Calculated properties

r²SCAN run on C15 NbCr2 (Fd-3m) finished: lattice parameter a = 6.897 angstrom, D_calc = 7.971 g/cm³, average distance from each atom to its closest neighbor = 2.579 angstrom; vs expt.: a = 6.99 Å, density = 7.76 g/cm³
r²SCAN run on AuCd-type PtNb, +0.8% uniaxial deformation along [001] finished: lattice parameter a = 4.612 angstrom, b = 2.784 angstrom, unit cell dimension c = 5.072 angstrom, D_calc = 14.68 g/cm³, average distance from each atom to its closest neighbor = 2.784 angstrom, min. Pt–1NN distance = 2.784 angstrom
PBEsol run on monoclinic Tl₃La₃Se₂STe₃ (Cm) finished: lattice parameter a = 7.701 angstrom, b = 13.34 angstrom, unit cell dimension c = 8.111 angstrom, D_calc = 6.735 g/cm³, average distance from each atom to its closest neighbor = 3.073 angstrom, β (conventional cell) = 108.5 deg
r²SCAN run on NbN (Fm-3m) finished: lattice parameter a = 4.411 angstrom, D_calc = 8.275 g/cm³, average distance from each atom to its closest neighbor = 2.205 angstrom, mean separation ⟨d⟩ between niobium and its 6 closest neighbors = 2.205 angstrom; vs expt.: a = 4.37 Å (NaCl type), density = 8.4 g/cm³ (fcc, 298 K)
r²SCAN run on Au3Ag (Cmmm) finished: lattice parameter a = 5.813 angstrom, b = 8.268 angstrom, unit cell dimension c = 2.906 angstrom, D_calc = 16.62 g/cm³, average distance from each atom to its closest neighbor = 2.906 angstrom, mean separation ⟨d⟩ between gold and its 12 closest neighbors = 2.912 angstrom
r²SCAN run on HgZnSSe (R3m), -1.5% biaxial strain in the (0001) plane finished: lattice parameter a = 4.009 angstrom, unit cell dimension c = 41.12 angstrom, D_calc = 6.563 g/cm³, average distance from each atom to its closest neighbor = 2.457 angstrom, min. Hg–1NN distance = 2.497 angstrom, longest Hg bond length in the first coordination shell = 2.624 angstrom
PBEsol run on NbAgCo4 (F-43m) finished: lattice parameter a = 6.636 angstrom, D_calc = 9.923 g/cm³, average distance from each atom to its closest neighbor = 2.480 angstrom, mean separation ⟨d⟩ between cobalt and its 6 closest neighbors = 2.346 angstrom
HSE06+D3 run on CdI2-type vanadium diiodide, -3% uniaxial deformation along [11̄00] finished: lattice parameter a = 4.018 angstrom, unit cell dimension c = 6.931 angstrom, D_calc = 5.129 g/cm³, average distance from each atom to its closest neighbor = 2.825 angstrom, min. V–1NN distance = 2.825 angstrom, longest V bond length in the first coordination shell = 2.849 angstrom; vs expt.: unstrained VI2 (CdI2 type, P-3m1): a = 4.058, c = 6.753 Å; unstrained VI2 (P-3m1): density = 5.25 g/cm³ (X-ray density)
r²SCAN run on tetragonal AlRu₃Ti₂ (P4/mmm) finished: lattice parameter a = 3.046 angstrom, unit cell dimension c = 9.078 angstrom, D_calc = 8.399 g/cm³, average distance from each atom to its closest neighbor = 2.622 angstrom
r²SCAN run on WMo2Cr (P4mm) finished: lattice parameter a = 3.086 angstrom, unit cell dimension c = 6.171 angstrom, D_calc = 12.09 g/cm³, average distance from each atom to its closest neighbor = 2.654 angstrom, mean separation ⟨d⟩ between molybdenum and its 8 closest neighbors = 2.687 angstrom
PBEsol run on monoclinic Zn₂CdTe₃ (Cm) finished: lattice parameter a = 7.607 angstrom, b = 13.15 angstrom, unit cell dimension c = 4.372 angstrom, D_calc = 5.807 g/cm³, average distance from each atom to its closest neighbor = 2.654 angstrom, mean separation ⟨d⟩ between zinc and its 4 closest neighbors = 2.634 angstrom
r²SCAN run on orthorhombic Co₂N (dicobalt nitride) (Pnnm), biaxial ε∥ = +0.8%, (001) plane finished: lattice parameter a = 4.236 angstrom, b = 4.590 angstrom, unit cell dimension c = 2.767 angstrom, D_calc = 8.143 g/cm³, average distance from each atom to its closest neighbor = 1.872 angstrom, min. Co–1NN distance = 1.872 angstrom; vs expt.: Co2N (Pnnm): a = 4.344, b = 4.606, c = 2.853 Å (diffraction, on the paper's own axes); unstrained Co2N (Pnnm): density = 7.66 g/cm³ (X-ray density)
r²SCAN run on orthorhombic AlBNP (Pmc2₁) finished: lattice parameter a = 3.223 angstrom, b = 5.713 angstrom, unit cell dimension c = 5.020 angstrom, D_calc = 2.974 g/cm³, average distance from each atom to its closest neighbor = 1.778 angstrom, min. Al–1NN distance = 1.908 angstrom
r²SCAN run on tetragonal Si₄CGe₃ (P4̄m2) finished: lattice parameter a = 3.701 angstrom, unit cell dimension c = 10.58 angstrom, D_calc = 3.924 g/cm³, average distance from each atom to its closest neighbor = 2.248 angstrom
r²SCAN run on monoclinic In₂SrBa₂AsP₃ (Cm) finished: lattice parameter a = 16.47 angstrom, b = 4.279 angstrom, unit cell dimension c = 7.805 angstrom, D_calc = 4.855 g/cm³, average distance from each atom to its closest neighbor = 2.797 angstrom, β (conventional cell) = 109.1 deg
r²SCAN run on tetragonal SnNiSrGe₂ (I4mm) finished: lattice parameter a = 4.523 angstrom, unit cell dimension c = 10.22 angstrom, D_calc = 6.515 g/cm³, average distance from each atom to its closest neighbor = 2.624 angstrom
r²SCAN run on MgSeO4 (I-4), +0.75% biaxial strain in the (001) plane finished: lattice parameter a = 5.408 angstrom, unit cell dimension c = 7.644 angstrom, D_calc = 2.485 g/cm³, average distance from each atom to its closest neighbor = 1.688 angstrom, min. O–1NN distance = 1.637 angstrom, longest O bond length in the first coordination shell = 1.637 angstrom
r²SCAN run on rhombohedral PtCuF₆ (R3̄) finished: lattice parameter a = 4.943 angstrom, unit cell dimension c = 13.75 angstrom, D_calc = 6.379 g/cm³, average distance from each atom to its closest neighbor = 1.957 angstrom, min. Pt–1NN distance = 1.952 angstrom, longest Pt bond length in the first coordination shell = 1.952 angstrom
HSE06+D3 run on orthorhombic SeO₂ (selenium(IV) oxide) (Pmc2₁), +2% uniaxial deformation along [010] finished: lattice parameter a = 5.066 angstrom, b = 4.591 angstrom, unit cell dimension c = 7.722 angstrom, D_calc = 4.103 g/cm³, average distance from each atom to its closest neighbor = 1.675 angstrom, min. O–1NN distance = 1.616 angstrom; vs expt.: unstrained SeO2 (downeyite, P42/mbc): density = 4.161 g/cm³ (X-ray)
r²SCAN run on trigonal ordered Mg₀.₅Cd₀.₅S₀.₇₅Se₀.₂₅ (P3m1) finished: lattice parameter a = 4.134 angstrom, unit cell dimension c = 13.44 angstrom, D_calc = 3.744 g/cm³, average distance from each atom to its closest neighbor = 2.504 angstrom
PBEsol run on B1 lanthanum monoselenide finished: lattice parameter a = 6.019 angstrom, D_calc = 6.638 g/cm³, average distance from each atom to its closest neighbor = 3.009 angstrom, mean separation ⟨d⟩ between lanthanum and its 6 closest neighbors = 3.009 angstrom; vs expt.: a = 6.063 Å (X-ray diffraction)
r²SCAN run on MoFe4 (I4/m) (remark: doubtful) finished: lattice parameter a = 6.494 angstrom, unit cell dimension c = 2.930 angstrom, D_calc = 8.581 g/cm³, average distance from each atom to its closest neighbor = 2.502 angstrom
HSE06 run on tetragonal ordered Sc₀.₆₂₅Al₀.₃₇₅N (P4mm) finished: lattice parameter a = 4.381 angstrom, unit cell dimension c = 8.579 angstrom, D_calc = 4.213 g/cm³, average distance from each atom to its closest neighbor = 2.061 angstrom
r²SCAN run on tetragonal ordered CaS₀.₇₅Se₀.₂₅ (P4/mmm), under 1.5 GPa finished: lattice parameter a = 4.040 angstrom, unit cell dimension c = 11.42 angstrom, D_calc = 2.989 g/cm³, average distance from each atom to its closest neighbor = 2.824 angstrom, min. Se–1NN distance = 2.857 angstrom, longest Se bond length in the first coordination shell = 2.913 angstrom
r2SCAN+rVV10 run on hexagonal boron nitride, biaxial ε∥ = -1.2%, (0001) plane finished: lattice parameter a = 2.472 angstrom, unit cell dimension c = 6.462 angstrom, D_calc = 2.409 g/cm³, average distance from each atom to its closest neighbor = 1.427 angstrom, min. N–1NN distance = 1.427 angstrom, longest N bond length in the first coordination shell = 1.427 angstrom; vs expt.: unstrained BN (hexagonal, P63/mmc): a = 2.502, c = 6.617 Å, density = 2.3 g/cm³ (theoretical full density)
r²SCAN run on monoclinic CuAuRb₂Se₂ (C2/m), +2% uniaxial deformation along [100] finished: lattice parameter a = 15.59 angstrom, b = 5.090 angstrom, unit cell dimension c = 5.240 angstrom, D_calc = 4.710 g/cm³, average distance from each atom to its closest neighbor = 2.736 angstrom, min. Au–1NN distance = 2.470 angstrom
r²SCAN run on orthorhombic In₂K (Imma) finished: lattice parameter a = 5.085 angstrom, b = 8.659 angstrom, unit cell dimension c = 8.699 angstrom, D_calc = 4.660 g/cm³, average distance from each atom to its closest neighbor = 3.185 angstrom
HSE06 run on In2Ga4PAs5 (Pmm2) finished: lattice parameter a = 4.090 angstrom, b = 12.27 angstrom, unit cell dimension c = 5.793 angstrom, D_calc = 5.224 g/cm³, average distance from each atom to its closest neighbor = 2.458 angstrom, mean separation ⟨d⟩ between indium and its 4 closest neighbors = 2.607 angstrom
r²SCAN run on tetragonal SnTa₂ (I4/mmm) finished: lattice parameter a = 3.543 angstrom, unit cell dimension c = 9.064 angstrom, D_calc = 14.03 g/cm³, average distance from each atom to its closest neighbor = 2.896 angstrom
r²SCAN run on FrAgCu2Se2 (C2/m) finished: lattice parameter a = 9.945 angstrom, b = 5.345 angstrom, unit cell dimension c = 7.277 angstrom, D_calc = 5.290 g/cm³, average distance from each atom to its closest neighbor = 2.562 angstrom, β (conventional cell) = 91.34 deg
r²SCAN run on Hg4Se3Te (R3m), -1.2% biaxial strain in the (11-20) plane finished: lattice parameter a = 4.417 angstrom, unit cell dimension c = 43.00 angstrom, D_calc = 7.905 g/cm³, average distance from each atom to its closest neighbor = 2.683 angstrom, min. Te–1NN distance = 2.782 angstrom, longest Te bond length in the first coordination shell = 2.824 angstrom
r2SCAN+D3(BJ) run on monoclinic ScSbSeTe₂ (C2/m) finished: lattice parameter a = 20.17 angstrom, b = 4.045 angstrom, unit cell dimension c = 7.398 angstrom, D_calc = 5.536 g/cm³, average distance from each atom to its closest neighbor = 2.763 angstrom, β (conventional cell) = 95.29 deg